Calculated properties

[PBE0] InScO₃ (space group P3m1, No. 156), lattice fixed to that of YScO₃: calculated minimum direct band gap = 3.779 eV
[r²SCAN] Ba₃NiTa₂O₉ (space group P-3m1, No. 164): average volume per atom = 13.6 Å3/atom; vs lab value: volume = 13.53 Å³/atom (diffraction)
[PET-OMat-S (machine-learned potential)] Ta₅Cr₃Al₂C₆ (space group P3m1, No. 156), +3% (0001) biaxial strain: average volume per atom = 12.4 Å3/atom
[optB88-vdW] ZrSi₂O₆ (space group C222, No. 21), uniaxially strained by -2% along [100] (remark: doubtful): m_h* (harmonic average over directions) = 1.998 m0